Calculated properties

Compound & Symmetry & System & Functional & Result & experimental value \\
\hline
MoTe₈TiW₂ & No. 187 & - & r2SCAN+rVV10 & unit-cell parameter a 3.586 angstrom; c lattice constant 28.23 angstrom & - \\
B₇N₄P₃ & No. 44 & - & r²SCAN & unit-cell parameter a 2.852 angstrom; lattice parameter b 2.852 angstrom; c lattice constant 28.24 angstrom & - \\
In₃Sc₁₂Sn & No. 123 & Mg incorporated on the In sublattice (site 1 of 2), on 1 of 6 sublattice sites & r²SCAN & unit-cell parameter a 4.531 angstrom; c lattice constant 18.09 angstrom; average distance from the impurity site to the 12 nearest atoms 3.217 angstrom; relative variation of the volume per atom 0.473 % & - \\
NiAs-type AlP & P63/mmc & Te substituting for P, 1 in 18 & r²SCAN & unit-cell parameter a 3.614 angstrom; c lattice constant 5.783 angstrom; average distance from the impurity site to the 6 nearest atoms 2.754 angstrom; relative variation of the volume per atom 2.639 % & - \\
scheelite-type zirconium germanate & - & Sn incorporated on the Ge sublattice, on 1 of 4 sublattice sites & HSE & unit-cell parameter a 4.924 angstrom; c lattice constant 10.56 angstrom; average distance from the impurity site to the 4 nearest atoms 1.943 angstrom; relative variation of the volume per atom 2.651 % & - \\
CCr₃N & No. 63 & - & GGA-PBEsol & unit-cell parameter a 2.753 angstrom; lattice parameter b 9.114 angstrom; c lattice constant 6.817 angstrom; theoretical density 7.068 g/cc; mean nearest-neighbour distance 1.950 angstrom; mean separation ⟨d⟩ between chromium and its 4 closest neighbors 1.995 angstrom & - \\
InZr₂ & No. 63 & - & r²SCAN & unit-cell parameter a 5.060 angstrom; lattice parameter b 8.767 angstrom; c lattice constant 6.052 angstrom; theoretical density 7.355 g/cc; mean nearest-neighbour distance 2.956 angstrom; mean separation ⟨d⟩ between indium and its 11 closest neighbors 3.142 angstrom & - \\
AuAl7 & Fm-3m & - & r²SCAN & unit-cell parameter a 7.984 angstrom & - \\
Ga₂GeSr₂ & No. 12 & - & r²SCAN & unit-cell parameter a 12.09 angstrom; lattice parameter b 4.240 angstrom; c lattice constant 11.48 angstrom; theoretical density 4.746 g/cc; mean nearest-neighbour distance 2.807 angstrom; lattice angle β of the conventional cell 112.9 ° & - \\
Al5P3As2 & Cm & - & r²SCAN & unit-cell parameter a 13.03 angstrom; lattice parameter b 3.929 angstrom; c lattice constant 9.626 angstrom & - \\
titanium diboride (TiB₂) & No. 164 & Zr incorporated on the Ti sublattice, on 1 of 18 sublattice sites & r²SCAN & unit-cell parameter a 3.034 angstrom; c lattice constant 3.245 angstrom; average distance from the impurity site to the 12 nearest atoms 2.427 angstrom; relative variation of the volume per atom 1.307 % & - \\
CuGePSe & No. 160 & As incorporated on the Se sublattice, on 1 of 13 sublattice sites & r²SCAN & unit-cell parameter a 3.841 angstrom; c lattice constant 19.06 angstrom; average distance from the impurity site to the 4 nearest atoms 2.325 angstrom; relative variation of the volume per atom -0.199 % & - \\
S₂Se₄Zr₃ & No. 156 & N incorporated on the Se sublattice (site 4 of 4), on 1 of 16 sublattice sites & r2SCAN+D3(BJ) & unit-cell parameter a 3.728 angstrom; c lattice constant 17.99 angstrom; average distance from the impurity site to the 3 nearest atoms 2.075 angstrom; relative variation of the volume per atom -2.285 % & - \\
AlFeMnMoV & No. 160 & - & r²SCAN & unit-cell parameter a 4.077 angstrom; c lattice constant 12.95 angstrom; theoretical density 7.606 g/cc; mean nearest-neighbour distance 2.473 angstrom; closest atom–atom distance 2.455 angstrom & - \\
AsCsH & No. 12 & S incorporated on the As sublattice, on 1 of 12 sublattice sites & r²SCAN & unit-cell parameter a 12.49 angstrom; lattice parameter b 5.521 angstrom; c lattice constant 5.300 angstrom; average distance from the dopant site to its nearest neighbor 1.415 angstrom; relative variation of the volume per atom 2.819 % & - \\
ordered Sr₀.₇₅Ca₀.₂₅HfO₃ & No. 6 & Ta incorporated on the Hf sublattice (site 1 of 2), on 1 of 8 sublattice sites & HSE & unit-cell parameter a 5.722 angstrom; lattice parameter b 8.105 angstrom; c lattice constant 5.760 angstrom; average distance from the impurity site to the 6 nearest atoms 2.055 angstrom; relative variation of the volume per atom -0.548 % & - \\
Hf6Zr2Mn & P-62m & Y substituting for Zr, 1 in 6 & r²SCAN & unit-cell parameter a 8.289 angstrom; c lattice constant 3.252 angstrom; average distance from the impurity site to the 11 nearest atoms 3.184 angstrom; relative variation of the volume per atom 1.082 % & - \\
Ca₃In₁₂Sn & No. 123 & Tl incorporated on the In sublattice (site 1 of 5), on 1 of 24 sublattice sites & r²SCAN & unit-cell parameter a 4.656 angstrom; c lattice constant 19.32 angstrom; average distance from the impurity site to the 12 nearest atoms 3.347 angstrom; relative variation of the volume per atom 0.483 % & - \\
Cs₂GeSe₃ & No. 12 & Sb incorporated on the Se sublattice (site 1 of 3), on 1 of 18 sublattice sites & HSE & unit-cell parameter a 14.67 angstrom; lattice parameter b 7.562 angstrom; c lattice constant 10.67 angstrom; average distance from the impurity site to the 2 nearest atoms 2.634 angstrom; relative variation of the volume per atom 1.479 % & - \\
LiLaGe2 & Pnma & - & r²SCAN & unit-cell parameter a 7.908 angstrom; lattice parameter b 4.014 angstrom; c lattice constant 10.91 angstrom & a = 7.84 Å (single crystal, 200 K, single-crystal X-ray diffraction, on the paper's own axes) \\
Mo₅Ta₂ & No. 166 & - & r²SCAN & unit-cell parameter a 4.503 angstrom; c lattice constant 19.39 angstrom; theoretical density 12.31 g/cc; mean nearest-neighbour distance 2.716 angstrom; closest atom–atom distance 2.655 angstrom & - \\
ordered MgSe₀.₅Te₀.₅ & No. 123 & As incorporated on the Te sublattice, on 1 of 8 sublattice sites & r²SCAN & unit-cell parameter a 4.035 angstrom; c lattice constant 5.685 angstrom; average distance from the impurity site to the 6 nearest atoms 2.680 angstrom; relative variation of the volume per atom -1.648 % & - \\
FeNi₅Pd₂ & No. 55 & Al incorporated on the Fe sublattice, on 1 of 4 sublattice sites & GGA-PBEsol & unit-cell parameter a 5.092 angstrom; lattice parameter b 10.20 angstrom; c lattice constant 3.601 angstrom; average distance from the impurity site to the 12 nearest atoms 2.560 angstrom; relative variation of the volume per atom 0.289 % & - \\
NbTi₉Zn₂ & No. 123 & Hf incorporated on the Ti sublattice (site 2 of 4), on 1 of 18 sublattice sites & r²SCAN & unit-cell parameter a 4.051 angstrom; c lattice constant 12.28 angstrom; average distance from the impurity site to the 12 nearest atoms 2.869 angstrom; relative variation of the volume per atom 1.320 % & - \\